Simulation summary

* Al5P4As (I-4): PET-OMat-S+D3(BJ) (machine-learned potential) atomic volume 21 A^3/atom
* tin dioxide (P6_222, no. 180): LDA atomic volume 21 A^3/atom; vs observed: SnO2 (P42/mnm): volume = 11.92 Å³/atom (diffraction)
* Sr3AsBi (Pm-3m): PET-OMat-S+D3(BJ) (machine-learned potential) atomic volume 39 A^3/atom
* Sc2InAl2N5 (R-3m, no. 166), -1% uniaxial strain along [0001]: PBEsol atomic volume 10 A^3/atom